r2SCAN gives Ir2 Mn1 Sn1 in No. 47 a largest atom-resolved magnetic moment of 3.85 Bohr magnetons, a volume magnetization μ_0M of 0.00 T, a magnitude of the spin polarisation P at the Fermi energy of 0.00 % and a ferromagnetic stabilization energy relative to the lowest competing magnetic order of -113 meV per magnetic atom.
r2SCAN predicts that double perovskite NaLa2RuO6 has a shear modulus of 55 GPa and a Young's modulus E of 143 GPa.
r2SCAN+U+rVV10 predicts that Fe1 O6 Sb3 in No. 161 has a largest atom-resolved magnetic moment of 4.00 Bohr magnetons, a volume magnetization μ_0M of 0.00 T and a ferromagnetic stabilization energy relative to the lowest competing magnetic order of -9 meV per magnetic atom.
r2SCAN+rVV10 predicts that Mn4Rh3Pt in I4/mmm has a total magnetic moment per atom of 0.00 μB/atom.
r2SCAN gives Al1 As2 Ba1 Mn1 Ni2 in No. 139 a calculated density of 6.16 g/cm3, an E_hull (compound itself excluded from the hull) of 21 meV/atom, a cohesive energy per atom of 4.21 eV/atom and a total DOS at the Fermi energy of 0.36 per eV per atom.
r2SCAN+rVV10 gives AlSbO3S in Cmcm an average volume per atom of 15.6 A^3/atom.
r2SCAN predicts that Ba2 Mo1 O6 Zn1 in No. 26 has a heat of formation of -2.40 eV/atom.
r2SCANh predicts that Cu1 Rb2 S2 in No. 71 has an average volume per atom of 26.1 A^3/atom.
r2SCAN gives MnPd4Ag in P4/mmm a bulk modulus B of 153 GPa.
r2SCAN+U gives Cu1 O4 Y2 in No. 64 a heat of formation of -3.04 eV/atom.
a learned potential, on a structure that the potential relaxed and DFT didn't predicts that As1 Hg1 Li1 in No. 62 has a V_MLIP (MLIP-relaxed geometry, not DFT-relaxed) of 20.68 A^3/atom, an energy of formation ΔE_f from a machine-learned interatomic potential at the geometry optimized with that potential rather than DFT of -0.360 eV/atom and an energy relative to competing phases from a machine-learning potential, on a geometry optimized with the potential but not with DFT of 30 meV/atom.
a learned potential, on a structure that the potential relaxed and DFT didn't gives Ca1 Co1 Fe1 Li2 S4 in No. 1 a V_MLIP (MLIP-relaxed geometry, not DFT-relaxed) of 18.84 A^3/atom, an energy of formation ΔE_f from a machine-learned interatomic potential at the geometry optimized with that potential rather than DFT of -1.152 eV/atom and an energy relative to competing phases from a machine-learning potential, on a geometry optimized with the potential but not with DFT of 140 meV/atom.
r2SCAN gives NaInO2 (sodium indate) in No. 166 a calculated energy gap of 2.69 eV. When it is measured, the band gap is 3.9 eV (rhombohedral delafossite, powder, diffuse reflectance spectroscopy).
HSE06 predicts that CsVS2 in I4122 has a calculated minimum direct band gap of 1.43 eV.
r2SCAN+rVV10 predicts that As4 Cu3 W1 in No. 194 has an average volume per atom of 16.8 A^3/atom.
r2SCAN+rVV10 predicts that Ga1 La1 Te3 in No. 2 has an average volume per atom of 31.6 A^3/atom.